LDA run on In2Al2As3Bi [Amm2] finished: cell volume per atom = 26.8 A^3/atom
OFR2 run on hafnon (hafnium silicate), +1% isotropic strain within the (100) plane finished: cell volume per atom = 10.8 A^3/atom; vs experiment: unstrained HfSiO4 (I41/amd): volume = 10.73 Å³/atom (diffraction)
HSE06 run on CdMg3STe3 [R3m] finished: cell volume per atom = 31.1 A^3/atom
PBEsol run on Zr2Si [I4/mcm] finished: cell volume per atom = 18.8 A^3/atom; vs experiment: volume = 19.39 Å³/atom (diffraction)
PET-OMAD-S+D3(BJ) (machine-learned potential) run on yttrium indium aluminum nitride (YInAl₂N₄) [No. 82], +3% isotropic strain within the (001) plane finished: cell volume per atom = 13.0 A^3/atom
SevenNet-0 (machine-learned potential) run on LaYV2O8 [I-4] finished: cell volume per atom = 13.0 A^3/atom
BEEF-vdW run on KrH₂ [No. 136] finished: cell volume per atom = 29.0 A^3/atom
AM05 run on CsCl-type iron monoaluminide finished: cell volume per atom = 11.5 A^3/atom; vs experiment: volume = 12.32 Å³/atom (diffraction)
r²SCAN run on PbSn4Te5 [R-3m] finished: cell volume per atom = 32.9 A^3/atom
optPBE-vdW run on AlGeO3 [P-31m], at 5 GPa finished: cell volume per atom = 11.6 A^3/atom
r²SCAN run on Ta₃In intermetallic [No. 123], under uniaxial strain of +2.4% in the [001] direction finished: cell volume per atom = 18.9 A^3/atom
AM05+SOC run on lanthanum copper telluride (LaCuTe) [No. 187] finished: cell volume per atom = 23.5 A^3/atom
PBEsol run on CaCo₂SiSb [No. 107] finished: cell volume per atom = 16.7 A^3/atom
r²SCAN run on CaCo2As2 [P-3m1] finished: cell volume per atom = 17.4 A^3/atom
PBEsol run on FeB-type lanthanum monosilicide finished: cell volume per atom = 24.8 A^3/atom; vs experiment: volume = 25.16 Å³/atom (diffraction)
r2SCAN+SOC run on HfV3C2N2 [Pmmm] finished: cell volume per atom = 9.8 A^3/atom
mBEEF run on zircon-type yttrium orthovanadate finished: cell volume per atom = 13.4 A^3/atom; vs experiment: volume = 13.28 Å³/atom (diffraction)
r²SCAN run on Nb₇Au intermetallic [No. 123] finished: cell volume per atom = 17.9 A^3/atom
SevenNet-0 (machine-learned potential) run on lanthanum tin oxide (La₃SnO) [No. 221], -0.8% isotropic strain within the (001) plane finished: cell volume per atom = 25.9 A^3/atom
HSE06 run on sodium silver chloride (NaAg₂Cl₃) [No. 139] finished: cell volume per atom = 22.2 A^3/atom
GFN1-xTB (tight binding) run on B₃N₂As [No. 119] finished: cell volume per atom = 8.2 A^3/atom
r²SCAN run on lanthanum nickel germanide (LaNi₂Ge₂) [No. 139] finished: cell volume per atom = 17.3 A^3/atom
MACE-MPA-0 (machine-learned potential) run on Au₃SnBi₂ intermetallic [No. 69] finished: cell volume per atom = 25.7 A^3/atom
PET-OMat-S+D3(BJ) (machine-learned potential) run on scandium indium nitride (Sc₂InN₃) [No. 139], under an applied pressure of 20 GPa finished: cell volume per atom = 10.8 A^3/atom